compound; space group; theory; compression modulus [GPa]; lab value
CaAg2GeTe4; I-42m; r²SCAN; 35; -
La2Fe2Si2N; C2/m; r²SCAN; 86; -
NaW2SbO8; P1; r²SCAN; 38; -
Y3InN4; I4/mmm; r²SCAN; 168; -
hcp Au; P63/mmc; r²SCAN; 153; Au (Fm-3m): bulk modulus 173.2 GPa (298 K, isothermal)
ScHf2N3; I4/mmm; r²SCAN; 261; -
ordered In0.25Ga0.75S; P3m1; r²SCAN+rVV10; 35; -
Dy2Sn2O7; Fd-3m; r²SCAN; 190; -
Tl2BaSnSe4; P-421c; r²SCAN+rVV10; 27; -
Ta16B15; Imm2; r²SCAN; 289; -
SbAsSe3; P3m1; r²SCAN+rVV10; 37; -
RaAu2SnS4; I222; r²SCAN; 30; -
Ba2Sr4PbFe4O10Br6; P-4m2; r²SCAN+U; 42; -
Cr3Co2CP; Fd-3m; r²SCAN; 205; -
V2O5; P212121; r²SCAN+U; 34; V2O5 (Pmmn): bulk modulus 50 GPa
Li3Pd4Be16Al; P-43m; r²SCAN; 127; -
HfTa3Ir4Sn4; P-43m; r²SCAN; 188; -
Sc4As3Te; R-3m; GGA-PBEsol; 87; -
Y3Ru3Ga; Cmcm; r²SCAN; 105; -
Zr3Nb2MoO; Fd-3m; GGA-PBEsol; 165; -
CaV4O11; Cmcm; r²SCAN; 34; -
GeP; Fm-3m; r²SCAN; 99; -
LiGe3As3; C2/m; r²SCAN+rVV10; 28; -
Au2SiTe3; Cmc21; r²SCAN+rVV10; 59; -
ordered Zr0.5Ti0.5; P-6m2; r²SCAN; 101; Zr0.5Ti0.5 (alloy, P63/mmc): bulk modulus 93.4 GPa (298 K, ultrasonic sound velocities)
Ba4ScO4; I4/m; GGA-PBEsol; 46; -
CaZnO2; P3m1; r²SCAN; 115; -
Ge3SeS2; P21/m; r²SCAN+rVV10; 28; -
MoO2F; I4/m; r²SCAN+U; 55; -
Ba3NiO4; Pmmm; r²SCAN+U; 92; -
MgTi2WN4; P63/mmc; GGA-PBEsol; 265; -
Ag9Si2O8(NO3); P1; r²SCAN+rVV10; 83; -